Within DFT (PBEsol), a (110) slab of CoPt (thickness of about 11 Å, with substitution of the outermost Pt by Pd) is found to have a computed electronic band gap of 0.00 eV.
Within r2SCAN meta-GGA, the (001) surface of LuAgSe2 [P212121] (6.7 Å film) is found to have an average distance from each atom to its closest neighbor of 2.557 Å, a z_max − z_min of the slab's atomic positions of 6.379 Å and a shortest interatomic distance of 2.487 Å.
In the lab, Mg3Pr (Fm-3m) shows a volume of 25.48 Å³/atom (diffraction). Within MACE-MPA-0 (machine-learned potential), Mg3Pr [Fm-3m] (remark: not the ground state) is found to have an average volume per atom of 25.4 Å^3/atom.
Neutral Va_Zn in ordered Mg0.5Zn0.5O [P3m1, #156] (36 atoms per supercell, pure elements as reference) was studied in DFT (PBE), where its defect formation enthalpy ΔHf equals 5.52 eV.
A (11-20)-oriented surface of STe2V2 [P-6m2, #187] (t_film = 7.5 Å) was studied in MACE-MPA-0 (machine-learned potential), where its specific surface energy equals 0.19 J m⁻².
ordered W0.5Mo0.5Si2 [P4/mmm, #123] was studied in PET-OMat-S (machine-learned potential), where its average volume per atom equals 13.6 Å^3/atom.
A (110)-oriented surface of galena (PbS) [Fm-3m, #225] (t_film = 10.4 Å) was studied in DFT (PBEsol), where its average distance from each atom to its closest neighbor equals 2.831 Å, its z_max − z_min of the slab's atomic positions equals 8.133 Å and its shortest interatomic distance equals 2.797 Å.
Within DFT (PBE), Ni2Cu3Al5 [P4/mmm] (remark: without LO-TO splitting) is found to have a maximum zone-center phonon frequency (no LO-TO splitting) of 342 cm-1.
A (110)-oriented surface of NNb [I41md, #109] (t_film = 6.1 Å) was studied in r2SCAN meta-GGA, where its valence band maximum below the vacuum level equals 2.93 eV.
A (100) film of K2Au3 (about 7 Å thick, with Ag for the outermost Au) was studied in r2SCAN+D4 (remark: doubtful), where its density of electronic states g(E) within roughly 0.2 eV on either side of the Fermi level equals 0.285 states/eV per atom.
ordered Ta0.5Nb0.5Te4 [P422, #89] was studied in r2SCAN meta-GGA (remark: doubtful: it includes the strain energy of another functional's geometry), where its E_f equals -0.30 eV per atom.
Neutral Va_P (site 1 of 7) in GaIn6P7 [R3m, #160] (cell size N_atoms = 42) was studied in r2SCANh, where its computed largest gap near EF equals 0.340 eV, its computed gap between the highest occupied and lowest unoccupied levels equals 0.000 eV and its maximum site-projected spin moment equals 0.070 Bohr magnetons.
Cl_N (next to 3 Ti and 3 V) in N3TiVZr [P3m1, #156] (8.33% Cl doping) was studied in DFT (PBEsol), where its density of electronic states g(E) within roughly 0.4 eV on either side of the Fermi level equals 0.404 states/eV per atom, its spin polarisation near the Fermi level equals 4.95 %, its M_tot per cell equals 0.282 Bohr magnetons and its maximum site-projected spin moment equals 0.692 Bohr magnetons.
Within PBE+D3, a (010)-oriented surface of chalcostibite CuS2Sb (t_film = 3.8 Å) (remark: doubtful: it includes the strain energy of another functional's geometry) is found to have a specific surface energy of 0.37 J m⁻².
A (010)-oriented surface of NbSi2Ti [Immm, #71] (t_film = 6.7 Å) was studied in vdW-DF2, where its density of electronic states g(E) within roughly 0.2 eV on either side of the Fermi level equals 0.756 states/eV per atom.
Within RPBE+D3, CaCdZn2Br8 [P-1] is found to have a me* of 0.35 mₑ.